Computed values

Ca2AgY in P4mm | r2SCAN meta-GGA | basal-plane ρλ 21.28 10⁻¹⁶ Ω m²
intermetallic Ni₄Au in R3̄m, no. 166, at a pressure of 4 GPa | EAM (force field) | mean atomic volume 12 Å3/atom
RuO2 in Pa-3 | OFR2 | ΔE_f -1.1 eV per atom; vs experiment: RuO2 (P42/mnm): formation enthalpy -72.8 kcal/mol, or -1.05 eV/atom (298 K)
TlSbF₄ in C2, no. 5, +2% biaxial strain in (001), no Poisson relaxation | r2SCAN meta-GGA | calculated smallest direct gap 4.527 eV
Mo₃Ge₂Si₄ in C222, no. 21 | DFT (PBEsol) | mean atomic volume 14 Å3/atom
KTlCu₂Br₃Cl in P1, no. 1 | r2SCAN meta-GGA | ΔE_f -1.0 eV per atom
α-Ta2C in P-3m1, -0.8% biaxial strain in the (11-20) plane | DFT (PBEsol) | lowest ω_opt(Γ) (< 0 if imaginary) 130.1 1/cm
Si₅C₄Ge in I4̄, no. 82 | HSE06 hybrid DFT (remark: doubtful) | hole effective mass m_h* harmonically averaged over directions 0.643 m0
RbScF₂Br₂ in P4/mmm, no. 123 | r2SCAN meta-GGA | static relative permittivity 7
alpha-PbO2-type GeO₂, shear strain of +5.4% between the [001] and [010] directions | DFT (PBEsol) (remark: without LO-TO splitting) | highest-frequency Γ mode without LO–TO splitting 792 1/cm; vs experiment: unstrained GeO2 (rutile-type, P42/mnm): highest zone-centre phonon 873 cm⁻¹ (300 K, micro-Raman spectroscopy)
YWN3 in Ama2 | HSE06 hybrid DFT | calculated band gap E_g 2.5 eV
Mg3ScGaO6 in R3m | DFT (PBEsol) | hole effective mass m_h* harmonically averaged over directions 1.224 m0 | Hill-averaged shear modulus G_H 58.46 GPa | E_VRH 154.9 GPa | elastic stiffness constant C11 233.7 GPa | elastic stiffness constant C12 122.1 GPa
VMoN in P31m | DFT-LDA (remark: doubtful: it includes the strain energy of another functional's geometry) | ΔE_f -0.9 eV per atom
Cd₅S₂Se₃ in R3m, no. 160, under biaxial strain of -0.5% in the (0001) plane | PET-OMat-S (machine-learned potential) (remark: without LO-TO splitting) | highest-frequency Γ mode without LO–TO splitting 274 1/cm
HfGeO4 in Pmn21 | DSH | calculated smallest direct gap 4.881 eV
LaAgCdSb₂ (lanthanum silver cadmium antimonide) in P3m1, no. 156, at a pressure of 3 GPa | HSE06 hybrid DFT | calculated band gap E_g 0.5 eV
intermetallic WPt₃Zn₂ in P4/mmm, no. 123 | HSE06 hybrid DFT | K_0 207 GPa
Ge₄Si₃C in P3m1, no. 156 | OFR2 | mean atomic volume 19 Å3/atom
CuZn2GaTe4 in I-42m | r2SCAN meta-GGA | calculated density 5.754 g/cm3 | mean NN distance 2.603 Å | a 6.074 Å | c lattice constant 12.12 Å | mean distance between the zinc site and the 4 closest atoms 2.644 Å
Ti5MoAl2C4 in P-3m1 | r2SCAN+rVV10 | ΔE_f -0.8 eV per atom
In₂GaSb₃ (indium gallium antimonide) in Imm2, no. 44 | r2SCAN meta-GGA | ΔE_f -0.2 eV per atom
SiCN₂ in Pmn2₁, no. 31, under biaxial strain of +3% in the (001) plane | r2SCAN meta-GGA | calculated band gap E_g 2.1 eV
Ni3Sn in P63/mmc, +2.4% uniaxial strain along [1-100] | BEEF-vdW | mean atomic volume 13 Å3/atom; vs experiment: unstrained Ni3Sn (P63/mmc): volume 12.89 Å³/atom (diffraction)
YHfN2 in R-3m | DFT (PBEsol) | mean atomic volume 13 Å3/atom
SrBi₂S₄ (strontium bismuth sulfide) in Cmcm, no. 63 | HSE06 hybrid DFT | mean atomic volume 26 Å3/atom
alpha-TeO₂ in P4₁2₁2, no. 92, under biaxial strain of -3% in the (110) plane | DFT (PBEsol) (remark: without LO-TO splitting) | highest-frequency Γ mode without LO–TO splitting 721 1/cm; vs experiment: unstrained TeO2 (alpha-TeO2 tetragonal, P41212): highest zone-centre phonon 784 cm⁻¹ (single crystal, polarized Raman)
Te₄Sb₃AsI₄ in Cm, no. 8 | rVV10 (remark: without LO-TO splitting) | highest-frequency Γ mode without LO–TO splitting 175 1/cm
Cs₃ClBr₂ in P3̄m1, no. 164 | PBEsol+SOC (remark: doubtful) | hole effective mass m_h* harmonically averaged over directions 1.815 m0
NbTaB₂ (niobium tantalum boride) in Pmc2₁, no. 26 | PET-OMat-S (machine-learned potential) | ΔE_f -0.8 eV per atom
Ti₃TaN (titanium tantalum nitride) in Pm3̄m, no. 221 | LDA (VWN)+SOC | density of states within about 0.2 eV of the Fermi energy 0.603 states/eV per atom
Li₂SnGeSe₃S in Cm, no. 8 | DFT (PBEsol) | electron effective mass 0.33 m0
ZrMoS3Te in P3m1, at 4 GPa | rVV10 | net magnetization 0.1 μB/atom